PBE gives the (010) surface of CrB-type SrGe (Cmcm) a work function of 2.01 eV.
r2SCAN predicts that MgBeSe$_2$ (I$\bar{4}$2d) has a density of 3.72 g/cm³, an energy above competing phases of 44 meV/atom and a cohesive energy of 3.80 eV/atom.
r2SCAN+rVV10 gives post-perovskite CaPtO$_3$ a computed band gap of 1.67 eV.
PBEsol predicts that KSiBO$_4$ (P31c) has a net moment of 0.00 μB/atom.
HSE06 gives CsLuF$_4$ (P$\bar{3}$m1) a computed least direct gap of 8.96 eV.
PBE predicts that MgNbSn (P4/nmm) has a density of 6.09 g/cm³, an energy above competing phases of 17 meV/atom, a cohesive energy of 4.05 eV/atom and a states at Fermi level of 0.41 per eV per atom.
r2SCAN+rVV10 predicts that rock salt PbTe (Fm$\bar{3}$m) has an energy of formation of -0.49 eV/atom. Experiment gives it a formation enthalpy of -70.6 kJ/mol (at 298 K).
r2SCAN+rVV10 gives RbI (P6$_3$/mmc) a density of 3.62 g/cm³ and a cohesive energy of 2.83 eV/atom. In the lab, RbI (Fm-3m) shows a cohesive energy of 515 kJ/mol (heats of formation). In the lab, RbI (cubic, Fm-3m) shows a density of 3.55 g/cm³ (298 K).
r2SCAN+rVV10 predicts that RbCuWS$_4$ (I$\bar{4}$) has a net moment of 0.00 μB/atom.
PBE predicts that YMg$_2$Al (Cmcm) has a net moment of 0.00 μB/atom.
r2SCAN+U+rVV10 gives RbVWBr$_6$ (P$\bar{6}$m2) a density of 4.39 g/cm³ and an energy above competing phases of 35 meV/atom.
HSE06 predicts that Sr$_3$MgPbSn (Pmc2$_1$) has a net moment of 0.00 μB/atom.
r2SCAN predicts that FeCoSi (P-3m1) has a volume of 10.7 Å³/atom.
r2SCAN predicts that β-Ni$_2$P$_2$O$_7$ has a density of 4.21 g/cm³ and a cohesive energy of 5.25 eV/atom. In experiments on it, the density is 4.1698 g/cm³ (β, single crystal, 853 K, X-ray density, high-temperature Weissenberg X-ray).
r2SCAN+rVV10 gives HgTlSi5As3 (R3m) a volume of 25.0 Å³/atom.
r2SCAN gives TlV$_2$O$_5$ (Pmmn) an energy of formation of -2.31 eV/atom.
HSE06 gives RaCd$_2$As$_2$ (P6$_3$/mmc) a computed band gap of 0.32 eV.
vdW-DF-cx predicts that Pb$_2$TiO$_4$ (Imm2) has a net moment of 0.00 μB/atom.
r2SCANh predicts that La2MgTiO6 (P21/c) has a computed least direct gap of 4.64 eV, a density of 6.10 g/cm³ and an energy above competing phases of -32 meV/atom.
r2SCAN+rVV10 gives K3O(N3) (P4/mmm) a volume of 20.8 Å³/atom.
r2SCAN+U predicts that Sr2MnTeO6 (R-3) has a largest atomic moment of 4.18 μB, a magnetisation of 0.00 T and a lead of parallel spins over the best other order of -30 meV per magnetic atom.
PBE predicts that Rh2ErSi (I41/amd) (spin-unpolarized) has a shear modulus of 49 GPa and a Young's modulus of 133 GPa.
PBE predicts that CsAuTe (Cmcm) has a net moment of 0.00 μB/atom.
PBE predicts that Rb$_3$IrO$_4$ (I4/mmm) has a density of 5.08 g/cm³ and a cohesive energy of 3.99 eV/atom.
r2SCAN+rVV10 gives (CNCl)2(C2Cl4) (P-1) a density of 1.79 g/cm³, an energy above competing phases of 310 meV/atom and a cohesive energy of 3.92 eV/atom.
r2SCAN+rVV10 gives YGaI (P$\bar{3}$m1) an energy of formation of -1.23 eV/atom.
r2SCAN predicts that Nb$_3$Co$_6$Ga$_2$Si (Immm) has a largest atomic moment of 1.27 μB, a magnetisation of 0.53 T, a size of the spin polarisation at Fermi level of 100 % and a lead of parallel spins over the best other order of 132 meV per magnetic atom.
HSE06 gives K$_2$CuTaSe$_4$ (P$\bar{4}$2m) an energy of formation of -1.04 eV/atom.
r2SCAN gives LiCaCoF6 (P-31c) (element: Li) a computed band gap with all the Li removed of 1.03 eV.
HSE06+D3 gives AlOF (P2$_1$/c) a volume of 10.4 Å³/atom.
PBE predicts that UPd2Ge2 (I4/mmm) has a net moment of 0.00 μB/atom.
AFQMC on cohesion (against r2SCAN) gives zinc-blende GaN (F-43m) a correction by AFQMC to the cohesive energy of 0.11 eV per atom.